Within r²SCAN, cadmium iron titanium oxide (CdFe₂TiO₆) (R3, No. 146) is found to have a magnetic moment per atom of 0.00 μ_B/atom.
hafnium cobalt germanide (Hf₄Co₇Ge₆) (Im-3m, No. 229) (2.5 GPa) was studied in PET-OMAD-S (machine-learned potential), where its V/N equals 13.5 Å3/atom.
Cs₃SbAsCl₉ (P3m1, No. 156) was studied in TPSS, where its heat of formation equals -1.41 eV per atom.
ordered Ge₀.₇₅Sn₀.₂₅ (Cm, No. 8) was studied in PBE, where its electronic density of states near the Fermi level (within about 0.4 eV) equals 0.080 states/eV per atom.
Within LDA, lead cobalt tungsten sulfide (Pb₂CoWS₆) (Fm-3m, No. 225) (8 GPa) is found to have a largest on-site spin moment of 0.492 Bohr magnetons.
CoRu3Si4 (Pm) (at 8 GPa) was studied in PBE, where its electronic density of states near the Fermi level (within about 0.2 eV) equals 0.592 states/eV per atom, its near-E_F spin polarization equals 1.39 % and its largest on-site spin moment equals 0.415 Bohr magnetons.
cadmium mercury nickel oxide (CdHgNi₄O₈) (I-4m2, No. 119) was studied in PBE, where its V/N equals 11.4 Å3/atom.
ordered In₀.₅Ga₀.₅N (P3m1, No. 156) was studied in LDA, where its V/N equals 13.2 Å3/atom.
Experimentally, HfSiS (P4/nmm) at ambient pressure has a volume of 16.52 Å³/atom (diffraction). HfSiS (P4/nmm) (at 6 GPa) was studied in PBEsol, where its V/N equals 15.6 Å3/atom.
W₂Nb₂Se₅Te₃ (P3m1, No. 156) was studied in rev-vdW-DF2, where its lattice constant a equals 3.468 angstrom, its c-axis lattice parameter equals 26.68 angstrom, its mass density equals 7.954 g/cm³ and its mean nearest-neighbor separation equals 2.628 angstrom.
When YTaO4 (M' monoclinic, P2/c) is measured, the formation enthalpy is -3.571 eV/atom (powder, 298 K, oxide melt solution calorimetry with literature oxide enthalpies). yttrium tantalum oxide (YTaO₄) (P-4m2, No. 115) was studied in revPBE (remark: doubtful: it includes the strain energy of another functional's geometry), where its heat of formation equals -2.84 eV per atom.
Within PBE, BaSrTiSnO6 (F-43m) is found to have a calculated band gap of 2.54 eV.
potassium aluminum hafnium oxide (KAlHf₂O₆) (P4/mmm, No. 123) was studied in MACE-MPA-0 (machine-learned potential) (remark: without LO-TO splitting), where its maximum zone-center phonon frequency (no LO-TO splitting) equals 818 cm-1.
CuSnO2 (Imma) (+2% biaxial strain in the (100) plane, other dimensions held) was studied in PBEsol, where its calculated band gap equals 0.00 eV.
Within PBEsol, cubic ZrSrO₃ (Pm-3m, No. 221) is found to have a lowest zone-centre optic mode frequency (negative when imaginary) of -79.00 cm-1.
Within GW (G0W0@PBE), ordered Sn₀.₅Ge₀.₅S₂ (P-3m1, No. 164) is found to have a calculated min. direct gap of 1.707 eV.
Within PBEsol, EuAl₂ intermetallic (Fd-3m, No. 227) (remark: doubtful) is found to have an electronic density of states near the Fermi level (within about 0.2 eV) of 1.244 states/eV per atom and a near-E_F spin polarization of 64.91 %.
cobalt magnesium titanium oxide (CoMgTi₄O₈) (F-43m, No. 216) was studied in PET-OMat-S (machine-learned potential), where its lowest zone-centre optic mode frequency (negative when imaginary) equals 151.2 cm-1.
rubidium titanium platinum bromide (Rb₄TiPtBr₁₂) (P-3m1, No. 164) (+0.8% equibiaxial strain in (0001)) was studied in CHGNet 0.3.0+D3(BJ) (machine-learned potential), where its V/N equals 30.9 Å3/atom.
Within PBE, indium aluminum oxide (InAlO₃) (P6₃/mmc, No. 194) (+1.5% equibiaxial strain in (0001)) is found to have an average electron effective mass of 0.27 m_0.
Sc2Si3N4O3 (P-421m) was studied in PBE, where its m_h* (harmonic average over directions) equals 1.897 m_0.
yttrium lutetium ruthenium carbide (YLuRu₆C₄) (P6/mmm, No. 191) (+0.75% equibiaxial strain in (0001)) was studied in r²SCAN, where its out-of-plane strain ε_⊥ for the (0001) orientation equals -0.446 %.
ZrTiSi2 (P21/m) was studied in PBE, where its shortest Si–neighbor distance in the first coordination shell equals 2.428 angstrom and its largest Si–ligand distance in the first coordination shell equals 2.862 angstrom.
manganese cobalt boride (MnCoB₂) (Pmn2₁, No. 31) (under uniaxial strain of +2.4% in the [001] direction) was studied in PBE, where its lattice constant a equals 3.006 angstrom, its b-axis length equals 5.261 angstrom, its c-axis lattice parameter equals 4.108 angstrom, its mass density equals 6.926 g/cm³, its mean nearest-neighbor separation equals 1.970 angstrom and its shortest B–neighbor distance in the first coordination shell equals 1.818 angstrom.